Compound; Symmetry; System; experiment; Theory; Volume [Å³/atom]
rhombohedral As1 In1 Te1 Zn1; R3m; -; -; WC; 28.8
trigonal B3 P2 Sb1; P3m1; under biaxial strain of +1% in the (0001) plane; -; hybrid DFT (HSE06); 13.8
rhombohedral Ba3 O8 Sb2; R3̄m; under biaxial strain of +1.2% in the (0001) plane; -; PBEsol+D3; 17.2
triclinic B3 Cs1 S5; P1; -; -; mBEEF; 24.6
tetragonal O1 Sc2; P4/nmm; -; -; TM; 15.3
ZnTe; C2/m; -; ZnTe (F-43m): volume 28.08 Å³/atom (diffraction); rVV10; 28.8
trigonal Al1 P1 Si1; P3m1; uniaxially strained by -1.5% along [0001]; -; PET-OMAD-S (machine-learned potential); 20.2
cubic Mg6 N1 Tl2; Fm3̄m; -; -; r2SCAN+D3(BJ); 18.7
cubic Mn1 Pb1; P2₁3; -; -; hybrid DFT (HSE06); 23.8
ZnGeO3; Amm2; -; -; PBE0+SOC; 14.3
In5P4Sb; Imm2; -; -; HISS+SOC; 26.8
tetragonal lanthanum oxybromide (LaOBr); P4/nmm; -; volume 21.07 Å³/atom (diffraction); DFT (PBEsol); 20.7
tetragonal tungsten digermanide (WGe₂); I4/mmm; -; -; SOGGA11; 15.7
monoclinic C2 Hg1 N2 S2; C2/m; pressurized to 2 GPa; C2 Hg1 N2 S2 (C2/m) at ambient pressure: volume 20.12 Å³/atom (diffraction); rVV10; 18.0
rhombohedral As1 Ga3 P3 Sb1; R3m; -; -; PET-OMat-S (machine-learned potential); 23.8
cubic Cr4 Ta1 Ti1; F4̄3m; -; -; DFT (LDA); 12.8